{"formula": "CdSiN₂", "sg": "I4̄2d", "case": "+2.4% biaxial strain in the (001) plane", "xc": "r2SCAN", "lattice constant a [Å]": 4.916, "lattice constant c [Å]": 7.892, "density [g/cm³]": 5.867, "mean distance to the nearest neighbour [Å]": 1.893, "shortest distance from Cd to its first shell of neighbours [Å]": 2.312, "longest distance from Cd to its first shell of neighbours [Å]": 2.312}
{"formula": "L12 Ni₃Ge", "xc": "rVV10", "remark": "doubtful: the average over energy may be far from the value at the Fermi level itself, and can even change the other way", "density of states within about 0.2 eV of the Fermi level [states/eV per atom]": 0.639}
{"formula": "MgCu₂Cl₄", "sg": "P4̄2m", "xc": "r2SCAN", "density [g/cm³]": 3.141, "mean distance to the nearest neighbour [Å]": 2.327, "lattice constant a [Å]": 5.384, "lattice constant c [Å]": 5.347, "mean distance from the Mg site to its 4 nearest neighbours [Å]": 2.355}
{"formula": "Zn₃CdMg₂O₆", "sg": "P3m1", "xc": "r2SCAN", "formation energy [eV per atom]": -1.94}
{"formula": "In5AlAs3Sb3", "sg": "P3m1", "xc": "HSEsol", "calculated band gap [eV]": 0.00}
{"formula": "CrSiTe3", "sg": "R-3", "case": "+2.4% uniaxial strain along [1-100], other dimensions held", "xc": "r²SCAN+D3(BJ)", "remark": "without LO-TO splitting", "highest zone-center phonon frequency [cm⁻¹]": 516, "measured": "CrSiTe3 (R-3): highest zone-centre phonon = 518 cm⁻¹ (at a low temperature, by Raman spectroscopy, on a single crystal)"}
{"formula": "SnInPd", "sg": "Cmmm", "xc": "HSE06", "volume [Å³ per atom]": 21.5}
{"formula": "ScZn₂LiSe₄", "sg": "I4̄2m", "case": "at 0.5 GPa", "xc": "HSE06", "calculated band gap [eV]": 3.20}
{"formula": "BaPd2Sn2", "sg": "C2/m", "case": "+0.8% uniaxial strain along [100]", "xc": "HSE06", "volume [Å³ per atom]": 25.4}
{"formula": "TiHf₃O₈", "sg": "I4̄2m", "xc": "r2SCAN", "volume [Å³ per atom]": 10.9}
{"formula": "GaInTeS₅", "sg": "P1", "xc": "r2SCAN", "remark": "doubtful: two programs disagree under PBEsol", "lattice constant a [Å]": 6.555, "lattice constant c [Å]": 6.892, "mean distance from Ga to its 4 nearest neighbours [Å]": 2.288}
{"formula": "AlZnBTe₄", "sg": "I4̄", "xc": "r²SCAN+D4", "remark": "doubtful: it includes the strain energy of another functional's geometry", "formation energy [eV per atom]": -0.24}
{"formula": "Mg6PtAg", "sg": "I4/mmm", "xc": "PBEsol", "density of states within about 0.2 eV of the Fermi level [states/eV per atom]": 0.284}
{"formula": "InCuHf", "sg": "P6₃/mmc", "xc": "HSE06", "calculated band gap [eV]": 0.00}
{"formula": "LiNbO3-type ZnGeO₃", "sg": "R3c", "xc": "rSCAN", "remark": "doubtful: it includes the strain energy of another functional's geometry", "formation energy [eV per atom]": -1.74}
{"formula": "LuIn2Al", "sg": "P4/mmm", "xc": "rVV10", "remark": "doubtful", "mean Fermi velocity [10⁵ m/s]": 7.148}
{"formula": "Ir₂TaScCa", "sg": "I4̄m2", "xc": "PET-MAD-S 1.6 (machine-learned potential)", "formation energy [eV per atom]": -0.66}
{"formula": "PdHf₂Sb₃", "sg": "P4̄m2", "xc": "HSE06", "volume [Å³ per atom]": 22.0}
{"formula": "HgZn₃Ti₄", "sg": "I4/mmm", "xc": "PBEsol", "bulk modulus [GPa]": 120}
{"formula": "ScGd₃O", "sg": "Pm3̄m", "case": "at 1.5 GPa", "xc": "HSE06", "remark": "not the ground state", "lowest optical phonon at the zone centre (negative if imaginary) [cm⁻¹]": 95.03}
{"formula": "Y₂La₃Mg", "sg": "P4/mmm", "xc": "LDA", "volume [Å³ per atom]": 31.5}
{"formula": "CuPdHfGe₂", "sg": "I4̄m2", "xc": "HSE03", "density of states within about 0.2 eV of the Fermi level [states/eV per atom]": 0.209}
{"formula": "Sn₅Ge₄Si", "sg": "Imm2", "case": "+2.25% shear strain between [001] and [100]", "xc": "r2SCAN", "density of states within about 0.2 eV of the Fermi level [states/eV per atom]": 0.049, "energy relative to the unstrained cell [meV/atom]": 1.850, "shear stress [GPa]": 0.926}
{"formula": "wurtzite CdS", "sg": "P6₃mc", "case": "+3% uniaxial strain along [0001]", "xc": "PET-OMAD-S (machine-learned potential)", "energy relative to the unstrained cell [meV/atom]": 4.530, "uniaxial stress, positive in tension [GPa]": 2.028}
{"formula": "cubic TiBaO₃", "xc": "r2SCAN", "calculated band gap [eV]": 2.17, "measured": "band gap = 3.41 eV (thermal gap from high-temperature equilibrium conductivity (above 600 C), conductivity minimum vs PO2)"}
{"formula": "TaIrCoAl", "sg": "R3m", "case": "-1% biaxial strain in the (110) plane", "xc": "HSE06", "calculated band gap [eV]": 1.09}
{"formula": "AgScSr₂F₈", "sg": "I4/mmm", "xc": "PBEsol", "bulk modulus [GPa]": 83}
{"formula": "Ca₄H₆BrCl", "sg": "C2/m", "xc": "LDA", "calculated band gap [eV]": 1.27}
{"formula": "PbGa₂BaO₆", "sg": "R3̄", "xc": "HISS", "elastic Debye temperature [K]": 367.7}
{"formula": "Zn₃Mg₂O₅", "sg": "R3m", "xc": "r2SCAN", "formation energy [eV per atom]": -2.11}
{"formula": "Zr2CdN", "sg": "Cmcm", "xc": "PET-OMat-S (machine-learned potential)", "formation energy [eV per atom]": -1.04}
{"formula": "AgLaAs", "sg": "P6₃/mmc", "xc": "PBEsol", "volume [Å³ per atom]": 22.9}